Computed values

1T-tantalum disulfide (space group P-3m1, trigonal) by r²SCAN => density of states within about 0.2 eV of the Fermi level 0.447 states/eV per atom, mean Fermi velocity 5.809 10⁵ m/s
NiH (space group Fm-3m) by PET-OMat-S (machine-learned potential) => shear modulus (Hill average) 59.05 GPa, Young's modulus (Hill average) 161.8 GPa, elastic constant C11 273.8 GPa, elastic constant C12 175.5 GPa, elastic constant C44 66.73 GPa, Poisson's ratio (Hill average) 0.370
anatase titanium dioxide (space group I4_1/amd, tetragonal) by revPBE => volume 11.9 Å³ per atom [observed: volume = 11.35 Å³/atom (298 K, diffraction)]
Fe2PtPd (space group P4/mmm, tetragonal), spins antiparallel between neighbouring (100) planes by PBE => volume 13.9 Å³ per atom
HfO2 (space group P42/nmc), +2% uniaxial strain along [001], other dimensions held by LDA => calculated smallest direct gap 4.545 eV [observed: unstrained HfO2 (monoclinic, P21/c): smallest direct gap = 5.61 eV (powder, 300 K, diffuse reflectance)]
GaAl3O6 (space group R3) by PBE+D3(BJ) => hole mass (harmonic mean over directions) 1.886 m_e
Na2CuF4 (space group P21/c), +0.75% biaxial strain in the (100) plane by PET-OMat-S (machine-learned potential) => energy relative to the unstrained cell 0.356 meV/atom, mean in-plane stress, positive in tension 0.596 GPa
MgCdZn2O4 (space group Pm, monoclinic) by PET-OMat-S (machine-learned potential) => volume 13.4 Å³ per atom
MgCdCu2O4 (space group Pm), Pm order with 62% unlike pairs by PET-OMat-S (machine-learned potential) => energy relative to the Pm order with 46% unlike pairs -0.723 meV/atom
MnCoIr (space group Imma) by vdW-DF-cx (remark: not the ground state) => net moment 1.69 μB per atom
ZrSi2N4 (space group I-42d, tetragonal) by PBE => density 4.498 g/cm³, mean distance to the nearest neighbour 1.803 Å, lattice constant a 7.154 Å, lattice constant c 5.870 Å, mean distance from the Zr site to its 4 nearest neighbours 2.131 Å
HfPt3S8 (space group C2/m) by LDA (remark: doubtful: it includes the strain energy of another functional's geometry) => energy of formation -0.75 eV per atom
MnNiAl2 (space group P4/mmm) by PBE => volume 12.6 Å³ per atom
CaFeOS (space group Cmc2_1, orthorhombic), at a pressure of 8 GPa by revTPSS => largest spin moment on one atom 2.956 μB
24R-silicon carbide, +2% (0001) biaxial strain by MACE-MPA-0 (machine-learned potential) => volume 10.9 Å³ per atom [observed: unstrained SiC (24-layer polytype, R3m): volume = 10.37 Å³/atom (diffraction)]
β-iron monoboride (space group Pnma, orthorhombic) by PBE => volume 8.0 Å³ per atom [observed: volume = 8.23 Å³/atom (300 K, diffraction)]